First-principles data

Formula; Symmetry; System; Functional; Volume [Å³ per atom]; measured
Co6HfZr2Si6; C2/m; +1.6% biaxial strain in the (001) plane; r²SCAN; 13.5; -
hexagonal close-packed elemental silver; -; initially HCP; GGA-PBEsol; 16.7; volume 17.81 Å³/atom (diffraction)
ordered Mg0.25Zn0.75S; P3m1; (0001) biaxial strain, ε = -1.5%; GGA-PBE; 20.9; -
zinc difluoride; Fm-3m; -; SevenNet-0 (machine-learned potential); 10.8; ZnF2 (P42/mnm): volume 11.55 Å³/atom (diffraction)